formula & space group & system & theory & remark & result & experimental value \\
\hline
ReMoTe$_4$ & P$\bar{6}$m2 & at 6 GPa & rev-vdW-DF2 & - & density of electronic states g(E) within roughly 0.2 eV on either side of the Fermi level 0.608 states/eV per atom & - \\
NiB$_2$SiO$_6$ & R$\bar{3}$ & - & r2SCAN & - & enthalpy of formation -2.4 eV per atom & - \\
sulfur dioxide & Aea2 & - & GW (G₀W₀@r²SCAN) & - & calculated band gap E$_g$ 7.0 eV & - \\
Y2SiGe & Amm2 & - & optB86b-vdW & - & density of electronic states g(E) within roughly 0.2 eV on either side of the Fermi level 0.497 states/eV per atom; ⟨v$_F$⟩ 4.494 10⁵ m/s & - \\
GaAlAg$_4$ & Pmc2$_1$ & - & vdW-DF2 & doubtful: it includes the strain energy of another functional's geometry & enthalpy of formation 0.1 eV per atom & - \\
Sr2IrGe & R3m & - & MACE-MPA-0 (machine-learned potential) & - & G$_H$ 10.76 GPa; VRH Young's modulus 28.71 GPa; elastic stiffness constant C$_{11}$ 58.48 GPa; elastic stiffness constant C$_{12}$ 31.78 GPa; elastic stiffness constant C$_{13}$ 11.84 GPa; elastic stiffness constant C$_{33}$ 42.20 GPa & - \\
niobium nitride & I4$_1$md & - & PBEsol & - & G$_H$ 250.0 GPa; VRH Young's modulus 602.1 GPa; elastic stiffness constant C$_{11}$ 733.2 GPa; elastic stiffness constant C$_{12}$ 158.4 GPa; elastic stiffness constant C$_{13}$ 154.6 GPa & NbN (hexagonal epsilon-NbN, P63/mmc): shear modulus 200.5 GPa (ceramic, 300 K, ultrasonic interferometry); NbN (ε, hexagonal, P63/mmc): Young's modulus 480 GPa \\
CdNb$_5$ & Cmmm & - & LDA & - & density of electronic states g(E) within roughly 0.2 eV on either side of the Fermi level 0.893 states/eV per atom & - \\
HfTi4N5 & I4/mmm & +2.25% uniaxial strain along [110] & r2SCAN & - & density of electronic states g(E) within roughly 0.2 eV on either side of the Fermi level 0.423 states/eV per atom; ΔE vs. the undeformed cell 7.828 meV atom⁻¹; uniaxial normal stress (compression negative) 10.63 GPa & - \\
delta-potassium hexafluoroaluminate & - & +2% biaxial strain in the (001) plane & r2SCAN & - & ΔE vs. the undeformed cell 3.403 meV atom⁻¹; direction-averaged in-plane stress σ$_{ip}$ (positive for tension) 2.122 GPa & - \\
Zn$_5$SnS$_2$Se$_4$ & C2/m & - & r2SCAN & - & average distance from the Zn site to its 6 nearest neighbors 2.689 Å & - \\
In$_7$Te$_{10}$ & R32 & +1.5% biaxial strain in the (0001) plane & MACE-MPA-0 (machine-learned potential) & - & ΔE vs. the undeformed cell 1.370 meV atom⁻¹; direction-averaged in-plane stress σ$_{ip}$ (positive for tension) 0.362 GPa & - \\
NiCr$_8$ & I4/mmm & - & MACE-MPA-0 (machine-learned potential) & - & enthalpy of formation 0.1 eV per atom & - \\
Zr$_3$PtS$_6$Se$_2$ & R$\bar{3}$m & +1.6% uniaxial strain along [0001] & PBEsol & - & atomic volume 22 Å³ per atom & - \\
BaSiSe3 & C2/m & - & PBEsol & - & lowest optical phonon frequency at Γ (imaginary shown as negative) 33.45 cm⁻¹; orientationally averaged electronic relative permittivity ε$_r$,∞ 6.493; n$_{avg}$ (long-wavelength limit, mean over directions) 2.548 & - \\
MgEu$_4$Sr & P4/mmm & - & PBEsol & doubtful: the average over energy may be far from the value at the Fermi level itself, and can even change the other way & density of electronic states g(E) within roughly 0.2 eV on either side of the Fermi level 1.585 states/eV per atom; degree of spin polarisation around E$_F$ 52.46 % & - \\